| crystal | symmetry | case | functional | remark | result | measured |
|---|---|---|---|---|---|---|
| monoclinic C2MgN2S2 | #14 | in the C2HgN2S2 lattice | HSE06+D3(BJ) | - | theoretical Eg (direct) 4.399 eV | - |
| monoclinic GaScN2 | #10 | (100)-plane biaxial strain: +2.4% | PET-OMAD-S (machine-learned potential) | - | mean atomic volume 11 Å^3/atom | - |
| tetragonal Ru5WSi4 | #123 | - | r2SCAN+SOC | doubtful: it includes the strain energy of another functional's geometry | ΔHf -0.5 eV/atom | - |
| trigonal V2SnSrO8 | #164 | (11-20)-plane biaxial strain: -1.5% | HSE06 hybrid DFT | - | theoretical energy band gap 4.9 eV | - |
| CdZnSe2 | Pmc21 | - | MACE-MPA-0 (machine-learned potential) | - | ΔHf -0.7 eV/atom | - |
| trigonal SnAg2STe2 | #156 | - | rev-vdW-DF2 | - | ΔHf -0.2 eV/atom | - |
| monoclinic NiPd4 | #12 | - | HSE06 hybrid DFT | doubtful | net magnetization 0.5 μB per atom | - |
| monoclinic Bi3Al3CdZn2Te3 | #8 | - | r2SCAN meta-GGA | - | ΔHf -0.3 eV/atom | - |
| ZnCdCu4O6 | Pmm2 | - | SevenNet-l3i5 (machine-learned potential) | - | lowest zone-center optical phonon frequency (negative if imaginary) 63.26 cm-1 | - |
| monoclinic Zn2CdSeTe2 | #3 | - | r2SCAN meta-GGA | - | mean atomic volume 26 Å^3/atom | - |
| tetragonal Zn4La | #139 | - | HSE06 hybrid DFT | - | mean atomic volume 20 Å^3/atom | Zn4La (Cmcm): volume = 20.01 Å³/atom (296 K, diffraction) |
| tetragonal FeSi2 (iron disilicide) | #123 | uniaxial strain ∥ [001]: +1% | HSE06 hybrid DFT | - | lowest zone-center optical phonon frequency (negative if imaginary) 230.4 cm-1 | - |
| trigonal Mo2WS5Se | #156 | - | HSE06+D3(BJ) | - | theoretical Eg (direct) 1.769 eV; orientationally averaged effective hole mass (harmonic average) 0.674 m0 | - |
| tetragonal Ga2FeSe4 | #121 | - | DFT-LDA | - | N(E) within ~0.4 eV of EF 0.454 states/eV per atom; highest spin magnetic moment among all atomic sites 2.990 μ_B | - |
| cubic Au3BaSi | #221 | - | OFR2 | - | mean atomic volume 24 Å^3/atom | - |
| In2GaAlAs4 | R3m | - | r2SCAN meta-GGA | - | ΔHf -0.4 eV/atom | - |
| NiAs-type titanium monosulfide | - | - | r2SCAN meta-GGA | without LO-TO splitting | highest optical phonon frequency at Γ 346 cm-1 | - |
| PbBeSnTe3 | Imm2 | - | HSEsol | - | N(E) within ~0.2 eV of EF 0.085 states/eV per atom | - |
| Ga2Al3As5 | Cm | -2.4% uniaxial strain along [100], other dimensions held | GFN1-xTB (tight binding) | - | strain energy per atom 4.697 meV atom⁻¹; σ_uniaxial (tensile > 0) -2.822 GPa | - |
| monoclinic Pb6SeTe5 | #12 | - | r2SCAN meta-GGA | without LO-TO splitting | highest optical phonon frequency at Γ 112 cm-1 | - |
| tetragonal ZnYCa | #107 | - | DFT (PBEsol) | - | product of resistivity and electron mean free path, averaged over directions 18.85 10⁻¹⁶ Ω m²; resistivity–mean free path product in the basal plane 17.77 10⁻¹⁶ Ω m²; c-axis resistivity scaling figure of merit (ρ0λ) 21.44 10⁻¹⁶ Ω m²; Poisson's ratio (Voigt–Reuss–Hill average) 0.247; longitudinal sound velocity vl (polycrystalline) 4.133 km/s; polycrystalline transverse sound velocity 2.397 km/s | - |
| orthorhombic Al5Hf | #65 | uniaxial strain ∥ [001]: +1% | TPSS | - | N(E) within ~0.2 eV of EF 0.543 states/eV per atom; strain energy per atom 0.374 meV atom⁻¹; σ_uniaxial (tensile > 0) 0.762 GPa | - |
| tetragonal In2AuNb | #123 | - | r2SCAN meta-GGA | - | ΔHf -0.1 eV/atom | - |
| orthorhombic AgPdZr4 | #65 | - | optB88-vdW | - | mean atomic volume 21 Å^3/atom | - |